Simulation summary

GaSe (gallium selenide), atomically thin sheet by PBE → electron affinity χ 4.01 eV
SnGe₂SiO₈ (Cmm2), +2% biaxial strain in the (001) plane, other dimensions held by PBE → avg. NN distance r_NN 1.885 angstrom, shortest O nearest-neighbour distance 1.829 angstrom, largest O–ligand distance in the first coordination shell 2.316 angstrom
MoSi3C4 (Cm) by MACE-MPA-0 (machine-learned potential) → bulk elastic modulus 186 GPa
TiCa₃CAs₂ (P6̄m2) by PBEsol → unit-cell parameter a 3.742 angstrom, lattice parameter c 12.88 angstrom, volumetric mass density 3.507 g/cm^3, avg. NN distance r_NN 2.597 angstrom
ordered W₀.₅Mo₀.₅S₂ (P6̄m2) by PBEsol (remark: doubtful: it includes the strain energy of another functional's geometry) → formation energy -0.98 eV/atom
TiSiO₄ (Cmmm) by LDA → electron band mass 0.82 m0
SrCaRu2O6 (P4/mmm), at 12 GPa by r2SCAN → spin polarization ratio near the Fermi energy -74.89 %
1T-HfSe2 (P-3m1), -1% biaxial strain in the (0001) plane by LDA → calculated energy gap 0.00 eV [lab value: unstrained HfSe2 (1T octahedral layered, P-3m1): band gap = 1.13 eV]
Ba₂ZrPbO₆ (barium zirconium lead oxide) (P4/mmm) by RPBE → calculated minimum direct band gap 0.644 eV
hexagonal InNi₂, at 6 GPa by CHGNet 0.3.0 (machine-learned potential) → volume 13.5 Å³/atom [lab value: InNi2 (P63/mmc) at ambient pressure: volume = 12.97 Å³/atom (diffraction)]
Sc₅In₂N₇ (scandium indium nitride) (C2/m), -1.6% biaxial strain in the (010) plane by PBE → calculated minimum direct band gap 0.858 eV
Ca5CdO6 (Cm) by PBEsol → shortest Ca nearest-neighbour distance 2.259 angstrom, largest Ca–ligand distance in the first coordination shell 2.398 angstrom
ZrSi₅C₂Ge₄ (Pm) by PET-MAD-S 1.6 (machine-learned potential) (remark: without LO-TO splitting) → highest-frequency Γ mode without LO–TO splitting 875 1/cm
SnSe₂ (tin selenide) (Fd3̄m) by LDA → volume 25.5 Å³/atom [lab value: SnSe2 (P-3m1): volume = 25.73 Å³/atom (diffraction)]
GeSi2N4 (Pm), -0.8% uniaxial strain along [001] by PBEsol → electron band mass 0.42 m0
KTiHf₂O₆ (potassium titanium hafnium oxide) (Amm2) by r2SCAN → net spin moment 0.10 Bohr magnetons per atom